aluminum chloride oxide (AlOCl) [Pmmn, No. 59] by r2SCAN+D3(BJ) → a-axis lattice constant 3.134 Å, lattice parameter b 3.610 Å, lattice constant c 7.757 Å, density ρ 2.968 g/cm3, mean nearest-neighbour distance 2.000 Å [measured: a = 3.61, b = 3.62, c = 7.67 Å (diffraction, on the paper's own axes), density 2.6 g/cm³ (powder, X-ray density, X-ray diffraction)]
Ba2CoAuN [P4/mmm, No. 123], at 4.5 GPa by DFT (r2SCAN) → a-axis lattice constant 5.610 Å, lattice constant c 3.492 Å, density ρ 8.227 g/cm3, mean nearest-neighbour distance 2.481 Å, minimum distance from Co to its nearest neighbors 1.746 Å, d_max from Co to its first coordination shell 1.746 Å
ordered Ga0.5Al0.5Te0.5S0.5 [P3m1, No. 156] by r2SCAN+D3(BJ) → a-axis lattice constant 3.836 Å, lattice constant c 8.141 Å, density ρ 4.104 g/cm3, mean nearest-neighbour distance 2.457 Å, minimum distance from S to its nearest neighbors 2.384 Å, d_max from S to its first coordination shell 2.384 Å
ordered Hf0.5Zr1.5Pd [P4mm, No. 99], at 8 GPa by DFT (r2SCAN) → a-axis lattice constant 3.273 Å, lattice constant c 10.52 Å, density ρ 9.801 g/cm3, mean nearest-neighbour distance 2.839 Å, minimum distance from Zr to its nearest neighbors 2.840 Å, d_max from Zr to its first coordination shell 3.650 Å
ordered Hf0.8Zr0.2SSe [P3m1, No. 156] by r2SCAN+D3(BJ) → a-axis lattice constant 3.697 Å, lattice constant c 30.21 Å, density ρ 6.318 g/cm3, mean nearest-neighbour distance 2.596 Å
K2MgGeO4 [I-4] by DFT (r2SCAN) → a-axis lattice constant 5.666 Å, lattice constant c 7.690 Å, density ρ 3.216 g/cm3, mean nearest-neighbour distance 2.027 Å, K–neighbour distance averaged over the 4 closest atoms 2.731 Å
TeP2O6F2 [P-3, No. 147], +1% biaxial strain in the (0001) plane by HSE06+D3 → a-axis lattice constant 5.265 Å, lattice constant c 6.728 Å, density ρ 3.326 g/cm3, mean nearest-neighbour distance 1.574 Å, minimum distance from Te to its nearest neighbors 2.135 Å, d_max from Te to its first coordination shell 2.135 Å
Na3WO3F3 [R3, No. 146], +1.2% uniaxial strain along [0001] by DFT (r2SCAN) → a-axis lattice constant 5.576 Å, lattice constant c 14.77 Å, density ρ 4.481 g/cm3, mean nearest-neighbour distance 2.027 Å, minimum distance from W to its nearest neighbors 1.771 Å, d_max from W to its first coordination shell 1.771 Å
indium monochloride (InCl) [Cmcm, No. 63], +1.5% biaxial strain in the (001) plane by DFT (r2SCAN) → a-axis lattice constant 4.361 Å, lattice parameter b 12.55 Å, lattice constant c 4.375 Å, density ρ 4.168 g/cm3, mean nearest-neighbour distance 2.822 Å, minimum distance from Cl to its nearest neighbors 2.822 Å [measured: unstrained InCl (red, Cmcm): density 4.18 g/cm³ (298 K)]
IrNiGe4 [P4/mmm] by DFT (r2SCAN) → a-axis lattice constant 4.106 Å, lattice constant c 5.763 Å, density ρ 9.251 g/cm3, mean nearest-neighbour distance 2.485 Å
NiAu [P4/nmm, No. 129], at 2 GPa by DFT (r2SCAN) → a-axis lattice constant 2.831 Å, lattice constant c 6.954 Å, density ρ 15.24 g/cm3, mean nearest-neighbour distance 2.520 Å, minimum distance from Ni to its nearest neighbors 2.383 Å, d_max from Ni to its first coordination shell 3.039 Å
CaPd5Si [P4/mmm] by DFT (r2SCAN) → a-axis lattice constant 4.001 Å, lattice constant c 7.124 Å, density ρ 8.740 g/cm3, mean nearest-neighbour distance 2.552 Å